Computed values

formula; symmetry; system; measured; functional; remark; result
titanium monosulfide; P-6m2; shear strain of +0.75% between the [1-100] and [0001] directions; -; HSE06; -; computed energy gap 0.00 eV
Ag8Al; I4/mmm; -; -; GFN1-xTB (tight binding); -; "Hill shear modulus 18.95 GPa; VRH-averaged elastic modulus E 53.52 GPa; C11 128.5 GPa; C12 80.97 GPa; C13 93.77 GPa; C33 117.1 GPa"
In4BAs2PSb2; Cm; -2.4% equibiaxial strain in (001), other strain components zero; -; PBEsol; -; softest optical mode frequency at q = 0 (negative if unstable) 14.81 1/cm
CuInSb; P21/m; -; -; PBEsol; -; "softest optical mode frequency at q = 0 (negative if unstable) 51.88 1/cm; λ 0.803; mean free path of electrons at 300 K 5.468 nm"
YScIn2N4; P4/mmm; +3.6% biaxial strain parallel to (001); -; optB86b-vdW; -; "E(ε) − E(0) 29.11 meV/atom; average in-plane normal stress (+ tensile, − compressive) 9.335 GPa"
KNaHfF6; P312; -; -; SevenNet-0 (machine-learned potential); without LO-TO splitting; highest phonon wavenumber at q = 0 (without LO–TO splitting) 559 1/cm
KLi2P; Pmmn; -; -; PBEsol; -; electron effective mass 0.30 mₑ
rhodium monoarsenide; P63/mmc; -; RhAs (Pnma): volume 15.09 Å³/atom (diffraction); r²SCAN+SOC; -; volume per atom 16.1 Å^3/atom
CsLi2Sb; Amm2; -; -; r2SCAN; doubtful; hole effective mass (harmonic mean over directions) 0.409 mₑ
BeAgAuGeS4; I-4; -; -; SG4; without LO-TO splitting; highest phonon wavenumber at q = 0 (without LO–TO splitting) 565 1/cm
cubic calcium hexafluorozirconate; Fm-3m; +2.4% equibiaxial strain in (001), other strain components zero; -; rMS-RPBEl; -; "E(ε) − E(0) 7.960 meV/atom; average in-plane normal stress (+ tensile, − compressive) 2.781 GPa"
Pb3SnO6; R-3; at 3 GPa; -; HSE06; without LO-TO splitting; highest phonon wavenumber at q = 0 (without LO–TO splitting) 720 1/cm
Gd5ScTeO12; P1; -; -; r2SCAN; -; electron effective mass 0.86 mₑ
CaY2GeO6; R-3; -; -; r2SCAN; -; volume per atom 12.6 Å^3/atom
CuNb3O8; C2/c; -; CuNb3O8 (P21/c): smallest direct gap 1.45 eV (powder, optical absorption edge); HISS; -; "computed Eg^dir 2.595 eV; hole effective mass (harmonic mean over directions) 4.055 mₑ"
Mg2Ni4As3P; Amm2; -; -; r2SCAN; doubtful: the cell and its end members may not have kept one structure; ΔE_mix vs. I4/mmm MgNi2P2 and I4/mmm MgNi2As2 -0.356 meV/atom